Task: estimate the MACE-MPA-0 (machine-learned potential) result for hexagonal RbAuTe2 (P6_3/mmc).
Answer: cell volume per atom 33 Å³ per atom

Task: estimate the DFT (PBE) result for trigonal Hf3Si3N8 (P31c) (in the Ge3Si3N8 lattice).
Answer: computed band-gap energy 2.9 eV

Q: What does DFT (PBEsol) give for orthorhombic CrMn5GaGe (Amm2) (remark: doubtful)?
A: The net spin moment is 0.8 Bohr magnetons per atom.

Q: What does rev-vdW-DF2 give for monoclinic ordered Sn0.625Ge0.375O (Cm)?
A: The hole effective mass (harmonic mean over directions) is 1.681 m₀.

Task: estimate the PBE+U result for monoclinic Er4Eu2Al2Si7 (C2/m).
Answer: lattice parameter a 10.55 Å, b 4.072 Å, lattice parameter c 14.53 Å and conventional unit-cell parameter β 94.80 °

Task: estimate the DFT (PBE) result for hexagonal WSi2 (tungsten disilicide) (P6/mmm).
Answer: cell volume per atom 14 Å³ per atom
In experiments on WSi2 (I4/mmm), the volume is 13.48 Å³/atom (diffraction).

Q: What does DFT (PBEsol) give for rhombohedral Ta3Fe3S8 (R-3m)?
A: The net spin moment is 0.6 Bohr magnetons per atom.

Task: estimate the PET-OMAD-S (machine-learned potential) result for LaAgO2 (R-3m) (+1% uniaxial strain along [0001]).
Answer: min. optical phonon freq. at Γ (imag. as negative) 76.07 cm⁻¹

Q: What does DFT-LDA give for tetragonal BiMnO3 (bismuth manganite) (P4mm)?
A: The computed band-gap energy is 0.0 eV.
In the lab, BiMnO3 (monoclinic distorted perovskite, C2/c) shows a band gap of 0.9 eV (powder, soft X-ray emission and absorption).

Task: estimate the PET-OMAD-S (machine-learned potential) result for tetragonal Pb2HfTiO6 (P4/mmm) (under 3 GPa pressure).
Answer: cell volume per atom 13 Å³ per atom

Task: estimate the HSE06 hybrid DFT result for trigonal Li2PbMgAsPO8 (P3).
Answer: computed minimum direct energy gap 6.221 eV

Q: What does vdW-DF-cx give for orthorhombic AuCuSn8 (C222) (+1.6% strain along [010], no Poisson relaxation)?
A: The strain energy E_s is 1.516 meV per atom and the uniaxial stress (tension positive) is 1.191 GPa.

Q: What does GFN1-xTB (tight binding) give for monoclinic NbTi3O8 (C2/m)?
A: The cell volume per atom is 9 Å³ per atom.

Task: estimate the r2SCAN meta-GGA result for monoclinic Li4Nb3Mn3Te2O16 (Cm) (-2.4% strain applied along the [010] axis) (remark: not the ground state).
Answer: d_max from Mn to its first coordination shell 2.252 Å and mean transverse strain ε_trans 0.678 %

Q: What does DFT (PBEsol) give for cubic In2Sn2O7 (Fd-3m) (under 6 GPa pressure)?
A: The electron effective mass m* is 0.16 m₀.

Task: estimate the SevenNet-0 (machine-learned potential) result for monoclinic W2MoGe3Si3 (Cm) (+0.75% strain applied along the [001] axis).
Answer: strain energy E_s 0.387 meV per atom and uniaxial stress (tension positive) 1.117 GPa